Calculated properties

Task: estimate the PBEsol+SOC result for Sc2CoRu2Ir (C2/m, monoclinic).
Answer: magnetic moment per atom 0.12 Bohr magnetons per atom

Q: What does HSE06 hybrid DFT give for MnCu2Al (Fm-3m, cubic) (in the MnNi2Al lattice)?
A: The magnetic moment per atom is 1.02 Bohr magnetons per atom.
Experiment gives unstrained MnCu2Al (Fm-3m) a saturation moment per atom of 1.02 μB (printed as average moment per Mn atom).

Task: estimate the TM result for Cu3Au-type MnNi3.
Answer: magnetic moment per atom 1.29 Bohr magnetons per atom
In the lab, it shows a saturation moment per atom of 1.1 μB (Cu3Au type, 0 K, ordered).

Q: What does HISS give for SrMoF6 (P312, trigonal)?
A: The magnetic moment per atom is 0.25 Bohr magnetons per atom.

Task: estimate the HLE17 result for ZrRuFePb (F-43m, cubic) (in the ZrRuFeSn lattice).
Answer: magnetic moment per atom 0.29 Bohr magnetons per atom

Q: What does r2SCAN meta-GGA give for Ba2Cu2CoO2S2 (I4/mmm, tetragonal)?
A: The magnetic moment per atom is 0.29 Bohr magnetons per atom.

Q: What does WC give for WMn2Ga (Fm-3m)?
A: The magnetic moment per atom is 0.24 Bohr magnetons per atom.

Task: estimate the WC result for LaTi2SnC (P4/mmm).
Answer: magnetic moment per atom 0.21 Bohr magnetons per atom

Task: estimate the AM05 result for ZrRuSn (P-62m, hexagonal) (in the ZrRuAl lattice).
Answer: magnetic moment per atom 0.02 Bohr magnetons per atom

Task: estimate the rVV10 result for VSn2S2Se4 (P3m1, trigonal).
Answer: magnetic moment per atom 0.12 Bohr magnetons per atom

Task: estimate the r2SCAN+rVV10 result for MnCo2Sn (Fm-3m) (+3% uniaxial strain along [110], other dimensions held).
Answer: magnetic moment per atom 1.32 Bohr magnetons per atom
As measured, unstrained MnCo2Sn (Fm-3m) has a saturation moment per atom of 1.27 μB (saturation magnetisation).

Task: estimate the r2SCAN-L result for Fe6BGe2 (P-62m, hexagonal).
Answer: magnetic moment per atom 1.45 Bohr magnetons per atom

Task: estimate the DFT (PBEsol) result for CoPdAg2In (P3m1, trigonal).
Answer: magnetic moment per atom 0.38 Bohr magnetons per atom

Task: estimate the DFT (PBEsol) result for D019 Fe3Sn (P63/mmc) (-0.5% uniaxial strain along [1-100]).
Answer: magnetic moment per atom 1.64 Bohr magnetons per atom
In experiments on Fe3Sn (P63/mmc), the net moment is 1.7 μB/atom (at 2 K, by SQUID magnetometry, on a single crystal).

Q: What does HSE06 hybrid DFT give for AgCuAsO4 (I-4) (+3% shear strain between [100] and [001])?
A: The magnetic moment per atom is 0.14 Bohr magnetons per atom.

Task: estimate the WC result for AgMnInTe3 (P1, triclinic).
Answer: magnetic moment per atom 0.00 Bohr magnetons per atom

Q: What does vdW-DF2 give for L12 Ni3Co (Pm-3m, cubic)?
A: The magnetic moment per atom is 0.89 Bohr magnetons per atom.
Measurements on Co0.25Ni0.75 (alloy, Fm-3m) find a saturation moment per atom of 0.89 μB.

Task: estimate the DFT (PBEsol) result for TaCo3Zn2 (P4/mmm).
Answer: magnetic moment per atom 0.02 Bohr magnetons per atom

Task: estimate the DFT-LDA result for Fe2InGe (Fm-3m, cubic) (remark: not the ground state).
Answer: magnetic moment per atom 0.00 Bohr magnetons per atom

Q: What does rVV10 give for NdHI2 (P63/mmc, hexagonal) (shear strain of +2.25% between the [11-20] and [0001] directions)?
A: The magnetic moment per atom is 0.75 Bohr magnetons per atom.

Q: What does DFT-LDA give for CdV2Te4 (C2/m, monoclinic)?
A: The magnetic moment per atom is 0.57 Bohr magnetons per atom.

Task: estimate the r2SCANh result for CoPt3O6 (Cmmm) (at 8 GPa) (remark: not the ground state).
Answer: magnetic moment per atom 0.30 Bohr magnetons per atom

Q: What does r2SCAN+rVV10 give for VPd2Al (Fm-3m, cubic) (remark: not the ground state)?
A: The magnetic moment per atom is 0.59 Bohr magnetons per atom.

Q: What does HSE06 hybrid DFT give for Ba3CoN2O (P4/mmm)?
A: The magnetic moment per atom is 0.43 Bohr magnetons per atom.